First-principles data

At the PET-OMAD-S (machine-learned potential) level, ordered HgSe<sub>0.5</sub>Te<sub>0.5</sub> (space group #160) shows a stiffness matrix element C44 of 10.23 GPa, a Poisson's ratio (Hill) of 0.373, a polycrystalline P-wave velocity of 2.764 km s⁻¹, a polycrystalline shear wave velocity of 1.244 km s⁻¹ and an elastic Debye temperature θ<sub>D</sub> of 131.9 K.

At the PET-OMAD-S (machine-learned potential) level, GaYN<sub>2</sub> (space group #115) shows a stiffness matrix element C44 of 13.72 GPa, a Poisson's ratio (Hill) of 0.397, a polycrystalline P-wave velocity of 5.726 km s⁻¹, a polycrystalline shear wave velocity of 2.367 km s⁻¹ and an elastic Debye temperature θ<sub>D</sub> of 327.6 K.

According to PET-OMAD-S (machine-learned potential), wulfenite (PbMoO4) (space group I41/a) has a stiffness matrix element C44 of 23.86 GPa, a Poisson's ratio (Hill) of 0.342, a polycrystalline P-wave velocity of 3.859 km s⁻¹, a polycrystalline shear wave velocity of 1.889 km s⁻¹ and an elastic Debye temperature θ<sub>D</sub> of 257.7 K. Experiment gives it a C44 of 26.4 GPa (experiment of Gabrielyan 1975), a Poisson's ratio of 0.35, a longitudinal speed of sound of 3.74 km/s, a transverse speed of sound of 1.899 km/s (298 K, Hill average from single-crystal elastic constants, ultrasonic pulse) and a Debye temperature of 190 K (scheelite, from elastic constants).

At the PET-OMAD-S (machine-learned potential) level, ZrGeC<sub>2</sub> (space group #156) shows a stiffness matrix element C44 of 28.68 GPa, a Poisson's ratio (Hill) of 0.352, a polycrystalline P-wave velocity of 6.209 km s⁻¹, a polycrystalline shear wave velocity of 2.970 km s⁻¹ and an elastic Debye temperature θ<sub>D</sub> of 411.2 K.

At the PET-MAD-S 1.6 (machine-learned potential) level, CdGeN2 (space group R-3m) shows a stiffness matrix element C44 of 51.51 GPa, a Poisson's ratio (Hill) of 0.315, a polycrystalline P-wave velocity of 6.171 km s⁻¹, a polycrystalline shear wave velocity of 3.205 km s⁻¹ and an elastic Debye temperature θ<sub>D</sub> of 481.3 K.

According to SevenNet-0 (machine-learned potential), NbWC (space group P4/nmm) has a stiffness matrix element C44 of 72.55 GPa, a Poisson's ratio (Hill) of 0.367, a polycrystalline P-wave velocity of 5.566 km s⁻¹, a polycrystalline shear wave velocity of 2.549 km s⁻¹ and an elastic Debye temperature θ<sub>D</sub> of 363.1 K.

At the SevenNet-l3i5 (machine-learned potential) level, TaVC<sub>2</sub> (space group #187) shows a stiffness matrix element C44 of 59.62 GPa, a Poisson's ratio (Hill) of 0.303, a polycrystalline P-wave velocity of 5.943 km s⁻¹, a polycrystalline shear wave velocity of 3.160 km s⁻¹ and an elastic Debye temperature θ<sub>D</sub> of 479.6 K.

At the PET-OMAD-S (machine-learned potential) level, NbAs (space group #109) shows a stiffness matrix element C44 of 75.82 GPa, a Poisson's ratio (Hill) of 0.291, a polycrystalline P-wave velocity of 5.612 km s⁻¹, a polycrystalline shear wave velocity of 3.045 km s⁻¹ and an elastic Debye temperature θ<sub>D</sub> of 391.9 K. Experimentally, it has a Debye temperature of 450 K (Weyl semimetal phase, single crystal, calorimetric, thermal relaxation calorimetry).